Mg2GeSiN4 (Pmn21) by r2SCAN → theoretical electronic band gap 3.0 eV
KCuTe2 (P21/c) by HSE06 → theoretical electronic band gap 1.4 eV
yttrium dititanate (P21/c) by HSE06 → theoretical electronic band gap 5.7 eV
Ca2Bi2O5 (P-1) by HSE06 → theoretical electronic band gap 3.7 eV
AgZn2InTe4 (I-42m), start: r²SCAN by GW (G₀W₀@r2SCAN) → theoretical electronic band gap 1.6 eV
KBaBAs2O8 (Cc) by HSE06 → theoretical electronic band gap 6.1 eV
lanthanum oxysulphate (C2/c) by r2SCANh → theoretical electronic band gap 6.4 eV [expt.: band gap = 5.3 eV (monoclinic)]
spinel tritin tetranitride (Fd-3m) by DD-RSH-CAM with spin-orbit coupling → theoretical electronic band gap 1.7 eV [expt.: band gap = 1.55 eV (γ, spinel)]
Cr2UO6 (P-31m) by r2SCAN+U → theoretical electronic band gap 1.2 eV
β2-Na2ThF6 by r2SCAN → theoretical electronic band gap 7.4 eV
YAlN2 (Pmc21) by r2SCAN → theoretical electronic band gap 2.0 eV
cristobalite-type BPO4 (I-4) by DD-r2SCANH → theoretical electronic band gap 12.1 eV
SrBe2N2 (I4/mcm) by DD-r2SCANH with spin-orbit coupling → theoretical electronic band gap 3.8 eV
ZnInAsSe (R3m) by DD-RSH-CAM with spin-orbit coupling → theoretical electronic band gap 1.1 eV
KPd2In3 (P6/mmm) by r2SCAN+rVV10 → theoretical electronic band gap 0.0 eV
wurtzite GaN (P63mc) by TASK → theoretical electronic band gap 3.0 eV [expt.: band gap = 3.39 eV (2H, 300 K)]
Cu2CdSiSe3S (Cm) by HSE06 → theoretical electronic band gap 1.7 eV
NaErTi2O6 (Pmn21) by HSE06 (remark: 4f levels left out) → theoretical electronic band gap 4.1 eV
CsCuZrS3 (Cmcm) by DD-RSH-CAM with spin-orbit coupling → theoretical electronic band gap 1.9 eV [expt.: band gap = 1.42 eV (diffuse reflectance)]
NaZr3N4 (Pm-3m) by r2SCAN → theoretical electronic band gap 0.0 eV
NiAsO3 (P1) by HSE06 → theoretical electronic band gap 4.2 eV
Tl2Te3 (Cc) by r2SCAN → theoretical electronic band gap 0.7 eV [expt.: Tl2Te3 (C2/c): band gap = 0.7 eV (single crystal, conductivity and Hall effect)]
Ba11(CN2)2N6 (Pnn2) by HSE06 → theoretical electronic band gap 1.2 eV
Sr4V4O11 (Cmmm) by HSE06 → theoretical electronic band gap 0.0 eV
Ca3Ti2O7 (Cmc21) by HSE06 → theoretical electronic band gap 4.1 eV [expt.: band gap = 3.94 eV (single crystal, 300 K, optical absorption)]
Sc6SeS3 (P21/m) by r2SCAN → theoretical electronic band gap 0.0 eV
Ca5In2As6 (Pbam) by HSE06 → theoretical electronic band gap 0.9 eV
AgBC4N4 (P-43m) by DD-r2SCANH with spin-orbit coupling → theoretical electronic band gap 8.4 eV
In2AlP3 (Imm2) by DD-RSH-CAM with spin-orbit coupling → theoretical electronic band gap 2.2 eV
Na3HfNbSi3O12 (Cc) by HSE06 → theoretical electronic band gap 4.8 eV
NaGaH4 (Cmcm) by HSE06 → theoretical electronic band gap 5.9 eV
silver(I) cyanide (R3m) by an optimally tuned hybrid with spin-orbit coupling → theoretical electronic band gap 5.5 eV